Y2TeO6 (P212121): theory against experiment

### Volume
| source | value | notes |
|---|---|---|
| lab | 13.08 Å³/atom | 293 K, diffraction |
| the learned potential PET-MAD, at its own relaxed structure and not DFT's | 13.24 Å³/atom | calculated |
| r2SCAN | 13.19 Å³/atom | calculated |
| HSE06 | 13.13 Å³/atom | calculated |